| Crystal | Space group | Case | experimental value | Method | Remark | Result |
|---|---|---|---|---|---|---|
| Ba2 F34 Mg11 Sb2 Tl2 | P-1 | - | - | r2SCAN | - | electronic dielectric permittivity εel (r2SCAN meta-GGA) 2.35 |
| Sc3ZrN4 | Pm-3m | - | - | r2SCAN | - | density 5.09 g/cm3; formation energy with respect to competing phases -5 meV/atom; E_coh per atom 6.78 eV per atom; D(EF) 0.13 per eV per atom |
| O14 Ta6 Ti3 | P-1 | - | - | r2SCAN+U | the magnetic order is undecided | maximum local magnetic moment 0.72 μ_B; magnetization 0.04 T; spin polarization ratio at the Fermi energy (absolute value) 0.00 %; min(E_non-FM) − EFM -3 meV per magnetic atom |
| Be1 Pd1 Se2 | P-4m2 | (114) slab | - | r2SCAN | - | IP 5.8 eV |
| Zr3AlC2 MAX phase | P63/mmc | - | - | r2SCAN | - | G 113 GPa; tensile modulus 271 GPa |
| VFeAl4 | P4/mmm | - | - | r2SCAN | - | B0 115 GPa |
| Cu1 Sc1 Se2 | P3m1 | temperature: 300 | - | r2SCAN | - | r2SCAN-BTE phonon thermal conductivity at 300 K, maximised over all directions 3.78 W/m·K; average LTC at 300 K excluding isotope scattering, from r2SCAN Boltzmann transport calculations 3.46 W/m·K; Γ_4ph/Γ_total of heat-carrying phonons (r2SCAN, 300 K) 12 %; Λ at κ_cum/κL = 0.5 (r2SCAN phonon BTE, 300 K) 56.9 nm; lattice thermal conductivity along the a axis at 300 K from the Boltzmann transport equation with r2SCAN 3.78 W/m·K; phonon thermal conductivity along b at 300 K from r²SCAN Boltzmann transport calculations 3.78 W/m·K |
| Br4 Cs1 Tl3 | Pm-3m | - | - | r2SCAN+rVV10 | - | calculated energy gap 2.5 eV |
| Hf2 O16 Ta2 Zn1 Zr3 | P2₁ | - | - | HSE06 | - | calculated energy gap 4.8 eV |
| Ag1 Ca1 La1 S1 Se2 | Cmcm | (132) slab | - | r2SCAN | - | surface energy per unit area 0.6 J/m^2 |
| YBiTe3 | R-3m | - | - | r2SCAN+rVV10 | - | average volume per atom 35 Å³/atom |
| Ti6AlC4 | Cmcm | - | - | r2SCAN | - | B0 191 GPa |
| B6 Ba1 F2 O24 Si3 Y6 | P3m1 | - | B6 Ba1 F2 O24 Si3 Y6 (P3): volume = 10.99 Å³/atom (diffraction) | r2SCAN | - | average volume per atom 11 Å³/atom |
| Mg2 Mo3 O8 | R3m | - | Mg2 Mo3 O8 (P63mc): volume = 10.93 Å³/atom (293 K, diffraction) | r2SCAN | - | average volume per atom 11 Å³/atom |
| Al1 Ca1 Mg1 Na1 S4 | Pc | - | - | r2SCAN | relaxed again to a b axis 15% shorter than its try's | maximum thickness-extensional electromechanical coupling k_t² 24.4 %; highest longitudinal piezoelectric charge constant 33.4 pC/N; piezoelectric coefficient e33 along the direction of its maximum 1.20 C/m²; maximum effective transverse piezoelectric coefficient e31,f 1.19 C/m²; largest g33 over all crystal orientations 246.9 mV m/N; maximum piezoelectric energy-harvesting FOM (e31,f)²/(ε_0ε_r) 11.5 GPa |
| BiScTe3 | R3m | - | - | r2SCAN+rVV10 | - | density 6.53 g/cm3; formation energy with respect to competing phases 24 meV/atom; E_coh per atom 3.66 eV per atom |
| Co4 La1 Na1 P4 | P4/mmm | (001) slab | - | r2SCAN | - | electron work function 2.1 eV |
| Al4 Mg1 Te7 | P1 | (1-10) slab | - | r2SCAN | - | surface energy per unit area 0.4 J/m^2 |
| Cd1 Hg2 S4 Zn1 | I-42m | - | - | HSE06 | - | calculated energy gap 1.4 eV |
| L10 FePd | P4/mmm | - | - | r2SCAN | - | formation energy -0.1 eV per atom |
| Cu3 O12 Ta2 Ti2 | Pn-3 | - | - | r2SCAN+U | - | calculated minimum direct band gap 2.08 eV |
| sphene (CaTiSiO₅) | C2/c | - | - | HSE06 | - | net spin moment 0.0 Bohr magnetons per atom |
| BaInBrF | Cmcm | - | - | r2SCAN | - | formation energy -2.5 eV per atom |
| Mn4 S7 Sb2 | P-1 | - | - | r2SCAN+rVV10 | without LO-TO splitting | ω_max(Γ) 308 cm-1 |
| Sr3Ir | Cmcm | - | - | r2SCAN, from the Fermi surface | - | r2SCAN mean plasma frequency ωp 2.63 eV |
| Cu2 O5 Si2 | I4/mmm | - | - | r2SCAN+U | - | density 2.92 g/cm3; formation energy with respect to competing phases 97 meV/atom |
| La1 Li1 Mg2 | F-43m | (110) slab | - | r2SCAN | - | electron work function 3.2 eV |
| N1 O1 Ta1 | Pca2₁ | - | N1 O1 Ta1 (P21/c): highest zone-centre phonon = 835 cm⁻¹ (powder, Raman at ambient conditions) | r2SCANh | without LO-TO splitting | ω_max(Γ) 890 cm-1 |
| Ru2 Zr1 | P6₃/mmc | - | - | r2SCAN | - | rms Fermi velocity 2.37 10⁵ m/s; plasma frequency ωp along a 2.61 eV; plasma frequency for light polarized along b 2.61 eV; unscreened plasma frequency along c 3.38 eV |
| Br3 S3 Ti1 Zr2 | Pmmn | wavelength: 633, thickness: 10 | - | r2SCAN+rVV10 | - | a* 3; colour coordinate b* -11; CIE 1976 a,b chroma 12; flat-surface solar absorptance 63 %; T_vis (daylight, 10 nm thick film) 76 %; photon-energy span of the hyperbolic band 1.63 eV |
| Ge1 Ni3 | P6₃/mmc | - | - | r2SCAN | - | B0 215 GPa |
| Co5 Ga8 | P4/mmm | wavelength: 555, thickness: 10 | - | r2SCAN | - | lowest principal plasma energy 1.50 eV; middle principal plasma frequency normalised by the highest 1; reflectance R at λ = 555 nm 38 %; −ε′/ε″ (555 nm) 0.00; CIE 1976 lightness (L*) 69; a* 4 |